Computed values

Nb$_{2}$S [P4/nmm], +3% uniaxial strain along [110], other dimensions held | SCAN+rVV10 | calculated band gap 0.00 eV
K$_{2}$CdThTe$_{3}$S [Pm] | PBEsol | calculated band gap 1.35 eV
Ac$_{4}$N$_{2}$O$_{3}$ [C2/m] | DSH | calculated band gap 3.11 eV
Rb$_{2}$Li$_{2}$MgZnSe$_{4}$ [C222] | HSE06 | calculated band gap 3.21 eV
tetragonal ordered Rb$_{0.5}$K$_{1.5}$Se [P-4m2] | B1WC | calculated band gap 2.92 eV
B1 zirconium mononitride, +4.5% shear strain between [001] and [110] | HISS | calculated band gap 0.00 eV; vs experimental value: unstrained ZrN (Fm-3m): band gap = 0 eV (a metal, no gap)
Hg$_{3}$Ga$_{3}$Te$_{2}$SeI$_{3}$ [P31m] | ωB97X | calculated band gap 5.57 eV
β-YDS [C2/m] | RS-DDH | calculated band gap 7.81 eV